Relaxed structures from a DFT study of Be on Si's site in Si (Fd-3m)

They can include metastable forms and reference structures, such as a clean host or a free molecule. Learned potentials proposed many of the starting structures, and made any amorphous part.

A periodic cell (BeSi53, charge -1, net moment 1 μB), relaxed in DD-RSH-CAM with forces of up to 0.11 eV/Å left:
54
Lattice="8.1665 -8.1665 0 8.1665 0 8.1665 0 -8.1665 8.1665" pbc="T T T"
Si 7.566 -6.187 1.993
Si 4.768 -3.398 2.033
Si 1.979 -0.602 1.993
Si 8.879 -10.187 3.379
Si 6.144 -7.452 3.378
Si 3.405 -4.761 3.399
Si 7.488 -8.843 4.739
Si 10.219 -6.113 4.742
Si 4.763 -6.13 4.763
Si 2.035 -3.404 4.762
Si 7.497 -3.393 4.763
Si 4.773 -0.668 4.762
Si 8.885 -12.956 6.137
Si 6.13 -10.202 6.113
Si 11.58 -10.212 6.116
Si 8.854 -7.481 6.106
Si 3.376 -7.446 6.136
Si 6.119 -4.752 6.118
Si 7.498 -11.577 7.466
Si 4.755 -8.834 7.465
Si 10.216 -8.842 7.474
Si 7.491 -6.118 7.472
Si 12.953 -6.124 7.465
Si 4.766 -3.398 7.501
Si 10.208 -3.381 7.465
Si 1.944 -6.223 7.569
Si 7.59 -0.576 7.559
Be 8.843 -15.652 8.847
Si 6.157 -12.95 8.844
Si 11.541 -12.959 8.787
Si 3.382 -10.175 8.843
Si 8.857 -10.214 8.84
Si 14.329 -10.171 8.784
Si 6.117 -7.474 8.839
Si 11.588 -7.484 8.839
Si 8.848 -4.746 8.839
Si 10.223 -11.586 10.192
Si 7.493 -8.838 10.19
Si 12.964 -8.847 10.19
Si 4.745 -6.11 10.193
Si 10.211 -6.121 10.19
Si 7.486 -3.369 10.191
Si 11.561 -15.671 11.547
Si 8.829 -12.936 11.546
Si 14.303 -12.927 11.544
Si 11.573 -10.195 11.544
Si 6.131 -10.201 11.562
Si 8.852 -7.481 11.569
Si 12.938 -11.561 12.904
Si 10.219 -8.845 12.932
Si 7.488 -6.114 12.931
Si 14.324 -15.681 14.297
Si 11.579 -12.921 14.28
Si 8.819 -10.176 14.298

A periodic cell (BeSi53, charge -2), relaxed in DD-RSH-CAM:
54
Lattice="8.1665 -8.1665 0 8.1665 0 8.1665 0 -8.1665 8.1665" pbc="T T T"
Si 7.559 -6.186 1.941
Si 1.976 -0.611 1.94
Si 4.764 -3.402 2.036
Si 8.898 -10.185 3.378
Si 6.149 -7.432 3.376
Si 3.406 -4.762 3.422
Si 7.492 -8.839 4.72
Si 10.206 -6.127 4.724
Si 4.755 -6.147 4.774
Si 2.021 -3.411 4.774
Si 7.504 -3.395 4.773
Si 4.771 -0.66 4.772
Si 6.134 -10.197 6.107
Si 11.58 -10.22 6.126
Si 8.848 -7.485 6.112
Si 6.112 -4.753 6.127
Si 8.877 -12.964 6.162
Si 3.367 -7.454 6.162
Si 7.478 -11.581 7.469
Si 4.75 -8.854 7.469
Si 10.212 -8.848 7.478
Si 7.484 -6.123 7.478
Si 12.948 -6.115 7.469
Si 4.762 -3.403 7.517
Si 10.218 -3.388 7.468
Si 1.915 -6.248 7.585
Si 7.607 -0.562 7.572
Si 11.525 -12.973 8.797
Si 8.846 -10.219 8.846
Si 14.335 -10.166 8.792
Si 6.112 -7.487 8.846
Si 11.583 -7.481 8.845
Si 8.851 -4.752 8.845
Be 8.84 -15.66 8.91
Si 6.139 -12.941 8.876
Si 3.391 -10.195 8.875
Si 10.209 -11.596 10.199
Si 7.485 -8.847 10.205
Si 12.965 -8.841 10.195
Si 4.734 -6.125 10.2
Si 10.211 -6.122 10.206
Si 7.492 -3.37 10.196
Si 11.547 -15.7 11.545
Si 8.801 -12.948 11.546
Si 14.298 -12.931 11.544
Si 11.57 -10.2 11.544
Si 6.123 -10.209 11.587
Si 8.847 -7.485 11.584
Si 12.934 -11.566 12.905
Si 10.219 -8.854 12.938
Si 7.479 -6.114 12.938
Si 14.325 -15.681 14.323
Si 11.566 -12.935 14.274
Si 8.819 -10.176 14.323

A periodic cell (BeSi53, net moment 2 μB), relaxed in DD-RSH-CAM with forces of up to 0.13 eV/Å left:
54
Lattice="8.1665 -8.1665 0 8.1665 0 8.1665 0 -8.1665 8.1665" pbc="T T T"
Si 7.497 -6.158 1.979
Si 2.009 -0.667 1.979
Si 4.764 -3.402 2.054
Si 8.859 -10.202 3.374
Si 6.131 -7.473 3.376
Si 3.4 -4.766 3.407
Si 7.49 -8.845 4.734
Si 10.205 -6.13 4.734
Si 4.761 -6.131 4.766
Si 2.037 -3.406 4.769
Si 7.488 -3.398 4.769
Si 4.767 -0.676 4.769
Si 6.131 -10.2 6.108
Si 11.569 -10.207 6.122
Si 8.845 -7.486 6.107
Si 6.125 -4.765 6.12
Si 8.877 -12.952 6.154
Si 3.38 -7.451 6.154
Si 7.494 -11.565 7.469
Si 4.765 -8.839 7.468
Si 10.205 -8.842 7.476
Si 7.49 -6.127 7.477
Si 12.923 -6.123 7.474
Si 4.764 -3.404 7.485
Si 10.21 -3.41 7.475
Si 1.984 -6.183 7.591
Si 7.524 -0.638 7.59
Si 6.125 -12.925 8.826
Si 11.561 -12.937 8.818
Si 3.407 -10.207 8.827
Si 8.848 -10.206 8.845
Si 14.291 -10.208 8.832
Si 6.125 -7.485 8.844
Si 11.569 -7.487 8.846
Si 8.845 -4.764 8.847
Be 8.865 -15.639 8.851
Si 10.219 -11.567 10.196
Si 12.93 -8.852 10.204
Si 7.494 -8.838 10.205
Si 4.763 -6.115 10.196
Si 10.205 -6.128 10.206
Si 7.48 -3.404 10.204
Si 11.559 -15.66 11.531
Si 8.844 -12.941 11.531
Si 14.296 -12.938 11.571
Si 6.132 -10.2 11.571
Si 11.562 -10.201 11.571
Si 8.849 -7.484 11.584
Si 12.933 -11.566 12.918
Si 10.215 -8.835 12.95
Si 7.495 -6.119 12.95
Si 14.317 -15.659 14.32
Si 11.566 -12.934 14.268
Si 8.844 -10.181 14.32

A periodic cell (BeSi53), relaxed in DD-RSH-CAM with forces of up to 0.10 eV/Å left:
54
Lattice="8.1665 -8.1665 0 8.1665 0 8.1665 0 -8.1665 8.1665" pbc="T T T"
Si 7.561 -6.191 2.044
Si 4.762 -3.405 2.042
Si 1.975 -0.602 2.045
Si 8.86 -10.194 3.386
Si 6.138 -7.472 3.387
Si 3.398 -4.768 3.389
Si 7.479 -8.855 4.77
Si 4.755 -6.132 4.769
Si 10.219 -6.114 4.774
Si 2.035 -3.412 4.77
Si 7.488 -3.391 4.772
Si 4.774 -0.678 4.772
Si 8.88 -12.961 6.129
Si 6.119 -10.212 6.13
Si 11.575 -10.218 6.114
Si 3.372 -7.45 6.129
Si 8.846 -7.485 6.113
Si 6.116 -4.758 6.114
Si 7.505 -11.583 7.479
Si 4.749 -8.828 7.479
Si 10.211 -8.849 7.479
Si 7.484 -6.121 7.481
Si 12.944 -6.139 7.482
Si 4.766 -3.402 7.51
Si 10.194 -3.387 7.484
Si 1.953 -6.214 7.579
Si 7.571 -0.592 7.568
Be 8.848 -15.656 8.806
Si 6.166 -12.969 8.826
Si 11.545 -12.955 8.798
Si 3.365 -10.166 8.828
Si 8.853 -10.212 8.84
Si 14.318 -10.18 8.798
Si 6.12 -7.479 8.84
Si 11.574 -7.493 8.841
Si 8.842 -4.759 8.842
Si 10.214 -11.583 10.2
Si 7.492 -8.84 10.198
Si 12.948 -8.849 10.202
Si 4.75 -6.118 10.201
Si 10.205 -6.129 10.199
Si 7.483 -3.384 10.201
Si 14.29 -12.925 11.55
Si 11.572 -10.209 11.549
Si 11.564 -15.662 11.558
Si 8.838 -12.938 11.557
Si 6.128 -10.206 11.55
Si 8.848 -7.485 11.567
Si 12.933 -11.565 12.926
Si 10.214 -8.849 12.934
Si 7.483 -6.119 12.934
Si 14.318 -15.684 14.291
Si 11.579 -12.92 14.295
Si 8.818 -10.181 14.291
